crystal & space group & method & static dielectric constant ε$_{0}$ & experimental value \\
\hline
BrCl3F4KRb3 & Amm2 & PBEsol & 9 & - \\
ScGaAl2N4 & P2/m & PBEsol & 34 & - \\
LiTaIrGa & F-43m & PBEsol & 32 & - \\
delafossite CuAlO$_{2}$ & R$\bar{3}$m & r2SCAN+D4 & 9 & static permittivity = 5.5 (single crystal, along c, polarized infrared reflectance) \\